Computed values

Task: estimate the WC result for ReMoO5 (Cc) (+2% biaxial strain in the (100) plane).
Answer: electronic DOS in a window of about ±0.4 eV centered on the Fermi energy 0.379 states/eV per atom

Task: estimate the DFT (PBE) result for Cd3Zn3C2Se2 (Cmm2).
Answer: ρ 6.226 g/cm^3, average nearest-neighbor distance ⟨dNN⟩ 2.284 Å, unit-cell edge length a 7.416 Å, lattice parameter b 8.228 Å, unit cell dimension c 6.253 Å and mean distance d_avg of the 4 nearest atoms from the Se site 2.697 Å

Task: estimate the DFT (PBE) result for MnO2 (P42nm) (+1% [110] uniaxial strain).
Answer: net magnetization 0.00 Bohr magnetons per atom

Task: estimate the Stillinger-Weber (force field) result for wurtzite HgTe (P63mc) (started as wurtzite).
Answer: C44 13.02 GPa, isotropic Poisson ratio (VRH) 0.347, polycrystalline longitudinal sound velocity 2.759 km s⁻¹, vt (polycrystal) 1.336 km s⁻¹ and Debye temperature from elastic wave velocities 138.4 K
Experiment gives HgTe (F-43m) a Poisson's ratio of 0.344 (isotropic average of measured elastic constants) and a longitudinal speed of sound of 2.76 km/s (298 K). Experiment gives HgTe (sphalerite, F-43m) a Debye temperature of 142 K (0 K).

Task: estimate the DFT-LDA result for Li4AgInSn2 (R-3m) (-1.5% uniaxial strain along [11-20]).
Answer: electronic DOS in a window of about ±0.2 eV centered on the Fermi energy 0.327 states/eV per atom

Task: estimate the r2SCAN+D3(BJ) result for Mo4S3Se4Te (Cm) (+1.6% strain along the [010] axis, no transverse cell relaxation).
Answer: effective mass of electrons 0.65 m_e

Task: estimate the r2SCAN meta-GGA result for wolframite-type ScTaO4 (P2/c).
Answer: volume 11.7 A^3/atom

Q: What does DFT (PBEsol) give for Pb2Hg2S3Se (P3m1) (on the lattice of Pb2Cd2S3Se)?
A: The average nearest-neighbor distance ⟨dNN⟩ is 2.651 Å and the mean distance d_avg of the 4 nearest atoms from the Hg site is 2.588 Å.

Task: estimate the DFT-LDA result for YVSe4 (P3m1) (remark: doubtful).
Answer: electronic DOS in a window of about ±0.2 eV centered on the Fermi energy 0.919 states/eV per atom

Task: estimate the Stillinger-Weber (force field) result for a freestanding sheet of W2Te3S (in-plane εxx = εyy = +3%).
Answer: strain energy per atom 19.86 meV per atom and average in-plane stress (tensile positive) 2.879 N/m

Q: What does PET-OMAD-S+D3(BJ) (machine-learned potential) give for GaAlNP (P3m1) (+2% (0001) biaxial strain) (remark: without LO-TO splitting)?
A: The top zone-centre optical mode is 542 cm^-1.

Q: What does DFT (PBEsol) give for TaNbCN (Pmm2) (+1% [010] uniaxial strain)?
A: The electronic DOS in a window of about ±0.2 eV centered on the Fermi energy is 0.538 states/eV per atom.